CdI2-type GeI2; rev-vdW-DF2; ΔH_f: -0.35 eV atom⁻¹ [expt.: formation enthalpy -92 kJ/mol, or -0.318 eV/atom (298 K)]
chalcopyrite CuBS2; HSE06, on the structure from r2SCANh, of the electrons alone, at long wavelengths; refractive index from the HSE06 hybrid functional: 2.621; birefringence Δn calculated with HSE06: 0.044
triclinic Ga2SiBr6 (space group P-1, #2); r2SCAN+D4; volume per atom: 34.5 Å³/atom
monoclinic Li47N11Te7 (space group Cm, #8); HSE06; calculated smallest valence-to-conduction band separation at the same k-point: 3.10 eV
orthorhombic CuTlS (space group Pnma, #62); r²SCAN; ΔH_f: -0.33 eV atom⁻¹ [expt.: CuTlS (phase not stated): formation enthalpy -82.1 kJ/mol (298 K, EMF)]
monoclinic Fe2O3 (space group C2/m, #12), double counting: following, kelvin: 600; PBEsol+DMFT at 600 K; magnetic-ion character at the poorer band edge in DMFT, set to 0 if gapless or if a wide band determines the gap: 45 %
monoclinic Ni2Rb2F9 (space group Cm, #8); r2SCAN+U (remark: the magnetic order is undecided); maximum on-site magnetic moment: 0.88 Bohr magnetons; saturation magnetization: 0.06 T; energy advantage of parallel spin alignment over the best alternative arrangement: 0.0 meV per magnetic atom
rhombohedral Cu3IrEu2 (space group R-3m, #166); r²SCAN; shear modulus of elasticity: 36 GPa; Young's modulus (Y): 96 GPa
rhombohedral MoHfMn2O6 (space group R3, #146); r2SCAN+U; volume per atom: 11.8 Å³/atom
Rb2Mn3SnAs4 (space group C222); HSE06; calculated energy gap: 0.74 eV
orthorhombic Lu2SrO4 (space group Pnma, #62); HSE06; calculated smallest valence-to-conduction band separation at the same k-point: 5.32 eV; crystallographic density D_x: 8.50 g/cm³; E_compound − E_competing phases: -13 meV per atom
Cs2AgAuCl6 (space group I4/mmm); r2SCAN+rVV10; ΔH_f: -1.38 eV atom⁻¹
monoclinic La4C2Cl5 (space group P2/m, #10); r2SCAN+rVV10; crystallographic density D_x: 4.53 g/cm³; cohesive energy of the solid: 5.52 eV atom⁻¹; Fermi-level density of states: 0.139 per eV per atom
orthorhombic Cu4K3S8 (space group Imm2, #44); r²SCAN; crystallographic density D_x: 2.29 g/cm³; E_compound − E_competing phases: 152 meV per atom; cohesive energy of the solid: 3.27 eV atom⁻¹; Fermi-level density of states: 0.16 per eV per atom
monoclinic FeKS2 (space group P21/c, #14); r²SCAN; volume per atom: 25.4 Å³/atom [expt.: FeKS2 (C2/c): volume 24.80 Å³/atom (diffraction)]
LuGaWO6 (space group P312); r²SCAN; magnetic moment: 0.00 μ_B/atom
KEu2InS4 (space group I-42m); r2SCAN+rVV10; maximum on-site magnetic moment: 6.86 Bohr magnetons; saturation magnetization: 0.85 T; energy advantage of parallel spin alignment over the best alternative arrangement: 2 meV per magnetic atom
hexagonal TaCuS2 (space group P63mc, #186); r2SCAN+rVV10; calculated energy gap: 0.00 eV
tetragonal AgKF4 (space group I4/mcm, #140); r2SCANh; volume per atom: 16.3 Å³/atom [expt.: volume 16.17 Å³/atom (diffraction)]
tetragonal BiTlF4 (space group P4/mmm, #123); r²SCAN; crystallographic density D_x: 7.70 g/cm³; E_compound − E_competing phases: 39 meV per atom; cohesive energy of the solid: 3.67 eV atom⁻¹
Li2FeO3 (space group Fdd2), gap: HSE06, wavelength: 589, thickness: 500; an independent-particle absorption spectrum (r2SCAN+U, shifted to HSE06's gap); calculated energy of the absorption threshold above the fundamental gap: 0.15 eV; real part of the complex refractive index at 589 nm: 3.16; birefringence Δn at 589 nm: 0.269
rhombohedral ScYK2Se4 (space group R-3m, #166); r2SCAN+rVV10 (remark: the crystal is unstable); reaction energy for release of solid selenium: 3.69 eV per Se atom
tetragonal MnCuRbSe2 (space group I-4m2, #119); r²SCAN; maximum spin polarization of the current over all directions: 0.0 %; largest altermagnetic band splitting: 0.00 eV; average altermagnetic spin splitting: 0.000 eV
tetragonal Hf2Sr2BaO7 (space group I4/mmm, #139); r2SCANh; volume per atom: 14.9 Å³/atom